Calculated properties

Calculations on PbBrI (R-3m) (-1% biaxial strain in the (0001) plane) with LDA yield an atomic volume of 35.3 Å³ per atom. With LAK, we obtain for RuPt2 (P-3m1) an atomic volume of 15.4 Å³ per atom. With MS0, we obtain for ordered Cd0.5Mg0.5S0.5Te0.5 (Pmm2) an atomic volume of 28.9 Å³ per atom. With PET-MAD-S 1.6 (machine-learned potential), we obtain for ordered In0.75Ga0.25P (P-43m) an atomic volume of 24.3 Å³ per atom. With EAM (force field), we obtain for Ta5Mo3 (P4/mmm) an atomic volume of 17.0 Å³ per atom. Calculations on CaLa2InS (P4/mmm) with HSE06 yield an atomic volume of 32.4 Å³ per atom. Calculations on SrHg2Ge2 (I4/mmm) with r²SCAN yield an atomic volume of 24.7 Å³ per atom. With PBEsol, we obtain for ordered Ta1.5Nb2.5Pt (Amm2) an atomic volume of 17.0 Å³ per atom. Calculations on ZrRh2Ag (P4/mmm) with rev-vdW-DF2 yield an atomic volume of 16.2 Å³ per atom. Calculations on CoGa2Se4 (I-42m) (-0.75% biaxial strain in the (001) plane) with HISS yield an atomic volume of 23.7 Å³ per atom. With PET-OMAD-S (machine-learned potential), we obtain for rhombohedral Ba2BiSbO6 (-1% biaxial strain in the (0001) plane) an atomic volume of 15.5 Å³ per atom. In experiments on unstrained Ba2BiSbO6 (R-3), the volume is 15.66 Å³/atom (diffraction). Calculations on HfSn3O8 (P2) with PBEsol yield an atomic volume of 12.0 Å³ per atom. With PET-OMat-S (machine-learned potential), we obtain for ordered Mg0.5Cd0.5Se0.25S0.75 (Pmm2) an atomic volume of 20.2 Å³ per atom. With PBEsol, we obtain for Si2Ge3C (Imm2) (+1% biaxial strain in the (001) plane) an atomic volume of 18.0 Å³ per atom. Calculations on ZrTaMn2 (Cmmm) with PBEsol (remark: doubtful: it relaxed to a cell whose proportions differ from the given one's by over 8%) yield an atomic volume of 14.7 Å³ per atom. With HSE06, we obtain for CuGePTe (R3m) an atomic volume of 23.1 Å³ per atom. Calculations on CuZn2GaTe4 (I-42m) (+1.6% biaxial strain in the (100) plane) with AM05 yield an atomic volume of 28.0 Å³ per atom. With r²SCAN, we obtain for chalcopyrite CuBS2 (+2.25% biaxial strain in the (100) plane) an atomic volume of 14.4 Å³ per atom. Calculations on YPb2 (Cmcm) with PET-MAD-S 1.6 (machine-learned potential) yield an atomic volume of 28.7 Å³ per atom. In the lab, it shows a volume of 27.77 Å³/atom (diffraction). With r²SCAN, we obtain for Cu2CdSiS4 (I-42m) an atomic volume of 19.1 Å³ per atom. As measured, Cu2CdSiS4 (Pmn21) has a volume of 19.24 Å³/atom (diffraction). With rVV10, we obtain for tungsten thiotetrachloride (P-1) (at 0.5 GPa) an atomic volume of 24.8 Å³ per atom. When WSCl4 (P-1) at ambient pressure is measured, the volume is 26.27 Å³/atom (diffraction). With PET-MAD-S 1.6 (machine-learned potential), we obtain for Lu2BiSbO6 (R3) (+0.5% biaxial strain in the (0001) plane) an atomic volume of 16.1 Å³ per atom. Calculations on Sr2GeAl7 (P-4m2) with LDA yield an atomic volume of 21.3 Å³ per atom. With HSE06, we obtain for Sc6AsPS4 (C2/m) an atomic volume of 18.2 Å³ per atom. With PET-OMat-S (machine-learned potential), we obtain for TaWV2P4 (Fmm2) an atomic volume of 14.3 Å³ per atom. With PBEsol, we obtain for SiC3N4 (Pm) an atomic volume of 7.4 Å³ per atom. Calculations on LaAu2Zn2 (Fmmm) with PBEsol yield an atomic volume of 20.3 Å³ per atom. With PBEsol, we obtain for MgNi2Al (P4/mmm) (+1.5% uniaxial strain along [110]) an atomic volume of 12.8 Å³ per atom. With SevenNet-0+D3(BJ) (machine-learned potential), we obtain for CuSCO3F3 (R-3) an atomic volume of 12.1 Å³ per atom. Calculations on ordered Ga0.75Al0.25N (Amm2) (+3% uniaxial strain along [001]) with GFN1-xTB (tight binding) yield an atomic volume of 12.9 Å³ per atom. Calculations on Ag3Al5 (P-6m2) with PET-OMat-S (machine-learned potential) yield an atomic volume of 16.8 Å³ per atom. With PBEsol, we obtain for Ba3Ti2S6 (I4/mmm) (+1% biaxial strain in the (001) plane) an atomic volume of 24.9 Å³ per atom.